{"formula": "HgMgSe2", "sg": "P3m1", "xc": "DFT-r2SCAN", "volume per atom [Å^3/atom]": 27.9}
{"formula": "fluorite-type mercuric fluoride", "xc": "MACE-MPA-0 (machine-learned potential)", "volume per atom [Å^3/atom]": 15.2, "lab value": "volume 14.17 Å³/atom (diffraction)"}
{"formula": "hexagonal vanadium disilicide", "xc": "DFT (LDA)", "volume per atom [Å^3/atom]": 12.2, "lab value": "volume 12.82 Å³/atom (diffraction)"}
{"formula": "beta-LiAl", "sg": "Fd-3m", "xc": "RPBE", "volume per atom [Å^3/atom]": 16.4}